| Crystal | Symmetry | System | Theory | Remark | Result | experimental value |
|---|---|---|---|---|---|---|
| monoclinic aluminum orthoniobate | - | (100) surface, thickness t = 17.5 Å | r2SCAN+SOC | - | calculated minimum direct band gap 3.699 eV | - |
| β-gallium monoselenide | P6_3/mmc, #194 | 2D slab, 1 ML | HSE06@PBE | - | calculated energy gap 2.85 eV | GaSe (P63/mmc): band gap 3.5 eV (film, doped, 1 layer, 77 K, scanning tunnelling spectroscopy) |
| HfSeS | P3m1, #156 | - | HSE06@PBE | - | calculated minimum direct band gap 2.498 eV | - |
| SnTa12GeSi2 | Fm-3, #202 | - | LAK | - | density of states N(E) averaged over approximately EF ± 0.4 eV 0.835 states/eV per atom | - |
| ScAlO3 perovskite | Pnma | (001) surface, 7.5 Å film | DFT (PBE) | - | surface energy per unit area 1.57 J m-2 | - |
| carbon | - | Li on a lattice site in a sheet, with 3.12% lithium | r2SCAN+rVV10 | doubtful | electron affinity (EA) 3.03 eV | - |
| cadmium diiodide | - | Al on the Cd site in a sheet, +2.25% in-plane biaxial strain, 14.3% Al doping | DFT (PBEsol) | - | thickness t measured between outermost atomic centres 3.345 angstrom; doped-site bond distance d_avg, averaged over the 6 nearest neighbours 2.962 angstrom; change in the in-plane area per atom 0.000 % | - |
| Sn2NiPd | Pmn2_1, #31 | (100) surface, thickness t = 5.8 Å | DFT (PBEsol) | - | surface energy per unit area 1.28 J m-2 | - |
| PdF2-type magnesium difluoride | - | (001) surface, thickness t = 10.0 Å | DFT (PBEsol) | - | electron affinity (EA) 2.91 eV | - |
| FeCoB2 | Amm2 | - | DFT (PBE) | - | density of states N(E) averaged over approximately EF ± 0.2 eV 0.634 states/eV per atom; mean carrier speed at the Fermi energy 2.047 10⁵ m/s; spin polarization around the Fermi energy -33.07 %; largest atomic spin magnetic moment 1.018 μ_B | - |
| molybdenum diboride | P6_3/mmc, #194 | - | PET-OMAD-S (machine-learned potential) | - | ΔEf -0.42 eV per atom | MoB2 (hexagonal, P6/mmm): formation enthalpy -96.3 kJ/mol (298 K) |
| V2AlC MAX phase | P63/mmc | - | PW91 | - | density of states N(E) averaged over approximately EF ± 0.4 eV 0.551 states/eV per atom | - |
| NiAgCu2 | P21/m | (010) surface, 5.3 Å film | DFT (PBEsol) | - | vacuum work function 4.42 eV | - |
| Zr7HfC5N3 | Cm, #8 | - | r2SCAN meta-GGA | - | mean N–neighbor distance (6 nearest neighbors) 2.332 angstrom; mean C–neighbor distance (6 nearest neighbors) 2.327 angstrom | - |
| SrMg2CO | P3m1 | (11-20) surface, 7.5 Å film | DFT-LDA | - | vacuum work function 3.13 eV | - |
| LiRbO | P6_3/mmc, #194 | (11-20) surface, thickness t = 3.4 Å | DFT-LDA | - | surface energy per unit area 0.35 J m-2 | - |
| Hf4Te3SO20 | Pm | - | DFT (PBE) | - | CBM effective mass 0.89 m0 | - |
| Ni2YSi2 | I4/mmm, #139 | Ag on the Ni site, 1 in every 10 substituted | DFT (PBEsol) | doubtful: it includes the strain energy of another functional's geometry | substitution energy E_sub 1.46 eV | - |
| GaAlNi12Si2 | I4/mmm, #139 | - | DFT-LDA | - | D_calc 8.607 g/cc; mean nearest-neighbor separation 2.411 angstrom; cell length a 4.894 angstrom; lattice parameter c 13.81 angstrom; mean Ga–neighbor distance (12 nearest neighbors) 2.469 angstrom; mean Al–neighbor distance (12 nearest neighbors) 2.469 angstrom | - |
| ordered Zr0.5Ti0.5Si2 | F222, #22 | (110) surface, thickness t = 8.5 Å | r2SCAN meta-GGA | - | density of states N(E) averaged over approximately EF ± 0.2 eV 0.536 states/eV per atom | - |
| Hf2Ge | I4/mcm | neutral Ge vacancy, 24-atom cell | DFT (PBEsol) | - | density of states N(E) averaged over approximately EF ± 0.4 eV 0.539 states/eV per atom | - |
| ZnMgY4S8 | F-43m, #216 | - | DFT (PBEsol) | - | CBM effective mass 0.30 m0 | - |
| Mo2VS4Se2 | Cm | sheet, 1 layer | DFT (PBE) | doubtful | vacuum work function 5.44 eV | - |
| ordered Ge0.75Si0.25 | P3m1, #156 | (11-20) surface, H-terminated 11.9 Å slab | HSE06 hybrid DFT | - | calculated energy gap 1.55 eV | - |
| ordered Mg0.5Zn0.5Se | R3m, #160 | - | DFT (PBEsol) | - | bulk elastic modulus 55 GPa | - |
| TlKBr2 | P-3m1, #164 | - | DFT (PBEsol) | - | ΔEf -1.36 eV per atom | - |
| CdI2-type platinic oxide | - | 2D slab, 2-layer-thick film | HSE03 | - | calculated minimum direct band gap 3.436 eV | - |
| Mg4S2SeTe | Cmmm | neutral Se vacancy, 32-atom cell, from the pure elements | DFT (PBE) | - | defect formation energy 3.67 eV | - |
| La4S5O | Cm, #8 | - | DFT (PBE) | - | static dielectric constant ε0 20.2 | - |
| ZnTe | F-43m | - | DFT (PBEsol) | - | calculated minimum direct band gap 1.267 eV | band gap 2.2 eV (sphalerite) |
| Cd4MgSTe4 | Cm, #8 | (010) surface, thickness t = 4.6 Å | r2SCAN meta-GGA | - | ionization potential (IP) 5.87 eV | - |
| Ti3Sr2BaO9 | P4/mmm, #123 | neutral Ti monovacancy (site 1 of 2), 30-atom supercell, referenced to the pure elements | DFT (PBEsol) | doubtful: the cell's symmetry or starting geometry may have kept it from a lower structure | defect formation energy 15.20 eV | - |